the magnesium zinc cadmium oxide Mg2ZnCd3O6 (Cm) was studied in HSE06@PBE, where its calculated band gap equals 2.16 eV.
GeSi3 (R3m) was studied in SCAN, where its calculated band gap equals 0.76 eV.
Within HSE06@PBE, a (11-20) thin film of lithium indium sulfide LiInS2 (film thickness ~8 Å, plane indexed on the ordered lattice, Se replacing the outermost S atoms) is found to have a calculated band gap of 3.33 eV.
SiSn (Pmm2) was studied in PBE, where its calculated band gap equals 0.00 eV.
Ca2Ge2Se3Te3 (Cm) was studied in PBEsol, where its calculated band gap equals 0.00 eV.
Pd4SiGe3 (P21/m) was studied in PBEsol, where its calculated band gap equals 0.00 eV.
zircon-type HfSiO4(110) surface (film 7.0 angstroms in thickness) was studied in PBE, where its calculated band gap equals 4.22 eV. As measured, bulk HfSiO4 (amorphous) has a band gap of 6.0 eV.
3C-SiC(110) surface (H-passivated thin film, t = 10.8 Å) was studied in PBEsol, where its calculated band gap equals 1.68 eV. As measured, bulk SiC (3C, F-43m) has a band gap of 2.36 eV (300 K).
The (0001) surface of ScAu3 (P63/mmc) (4.8 Å film) was studied in PBEsol, where its calculated band gap equals 0.00 eV.
The (11-20) surface of Rb4PtPdC4 (P-3m1) (10.7 Å film) was studied in revPBE, where its calculated band gap equals 1.22 eV.
Within LDA, CdZnAlGa3O8 (R3m) is found to have a calculated band gap of 2.45 eV.
The (11-20) surface of Ga3AsSb2 (P3m1) (8.6 Å film) was studied in revPBE, where its calculated band gap equals 0.84 eV.
Within PBE, the (110) surface of AlN (F-43m) (6.2 Å film) is found to have a calculated band gap of 2.45 eV. As measured, bulk AlN (zincblende, F-43m) has a band gap of 5.34 eV.
A nanosheet of BiSbSe3 (R3m) (2 monolayers) was studied in LDA, where its calculated band gap equals 0.30 eV.
The (100) surface of rutile SnO2 (P42/mnm) (9.5 Å film) was studied in HSE06@PBE, where its calculated band gap equals 2.96 eV. Measurements on bulk SnO2 (P42/mnm) find a band gap of 3.6 eV (bulk).
Within PBE0@PBE, a nanosheet of Mo2TeS3 (Cm) (2 monolayers) is found to have a calculated band gap of 1.75 eV.
Ca6SnGeO2 (Fm-3m) was studied in r2SCANh, where its calculated band gap equals 0.54 eV.
the barium strontium tin oxide Ba2SrSn3O9 (P-3m1) was studied in r2SCAN, where its calculated band gap equals 1.38 eV.
Within HSE06@PBE, a nanosheet of Mo2S3Se (C2/m) (1 ML) is found to have a calculated band gap of 2.23 eV. In experiments on Mo2S3Se (alloy, P63/mmc), the optical gap is 1.79 eV (1 layer, photoluminescence).
Within LDA (VWN), a nanosheet of Pb3CSe (P3m1) (2 monolayers) is found to have a calculated band gap of 0.00 eV.
WMoS3Te (Pm) was studied in PBE0@PBE, where its calculated band gap equals 2.01 eV.
Within HSE06@PBE, a (100) slab of gallium aluminum arsenide Ga2AlAs3 (Imm2) (film 10.1 angstroms in thickness) is found to have a calculated band gap of 1.41 eV.
Sc2CSe(11-20) surface (R3m) (film 11.4 angstroms in thickness) was studied in PBE, where its calculated band gap equals 1.07 eV.
intermetallic La2Pd4Ga3Al3 (P6/mmm) was studied in revTPSS, where its calculated band gap equals 0.00 eV.
Within PBE, the (100) surface of HfO2 (P42/nmc) (9.0 Å film) is found to have a calculated band gap of 3.07 eV. Experimentally, bulk HfO2 (phase not stated) has a band gap of 5.8 eV (approximate).
Within SCAN, the (11-20) surface of AgCuGa2O4 (P-6m2) (6.0 Å film) is found to have a calculated band gap of 0.73 eV.
Within RPBE, the (10-10) surface of wurtzite InAs (P63mc) (7.4 Å film) is found to have a calculated band gap of 1.00 eV. When InAs (wurtzite, P63mc) is measured, the band gap is 0.44 eV (nanostructure, 300 K, polarized photocurrent spectroscopy).
A (10-11) slab of barium phosphide Ba2P (R-3m) (film 7.8 angstroms in thickness) was studied in PBEsol, where its calculated band gap equals 0.00 eV.
Within B3LYP, GeSiO4 (P2) is found to have a calculated band gap of 6.60 eV.
A (001) slab of palladium antimonide PdSb2 (C2/c) (film 15.0 angstroms in thickness) was studied in PBEsol, where its calculated band gap equals 0.00 eV. In the lab, bulk PdSb2 (Pa-3) shows a band gap of 0 eV (a metal, no gap).
B1 CsCl(110) surface (film 14.6 angstroms in thickness) was studied in PBEsol, where its calculated band gap equals 4.34 eV. Experiment gives bulk CsCl (CsCl type, Pm-3m) a band gap of 8.3 eV (mostly low-temperature values).
KAgO2 (P21/c) was studied in HSE06@PBE, where its calculated band gap equals 1.97 eV.